Computed values

formula, symmetry, functional, result, experimental value
HgCdSi2As4, Pc, hybrid DFT (HSE06), calculated least direct gap 0.88 eV, -
copper indium aluminum telluride (Cu2InAlTe4), "I-42m, tetragonal", HSE06+D3, calculated least direct gap 1.34 eV; calculated band gap with spin-orbit coupling 1.10 eV; density 5.87 g/cm³; energy above competing phases 3 meV/atom, -
TlZnB5O10, "P21/c, monoclinic", hybrid DFT (HSE06), calculated least direct gap 3.72 eV, -
TeO2, "C2/c, monoclinic", hybrid DFT (HSE06), calculated least direct gap 3.77 eV, "TeO2 (alpha-TeO2 (paratellurite), P41212): smallest direct gap = 3.79 eV (powder, diffuse reflectance spectroscopy)"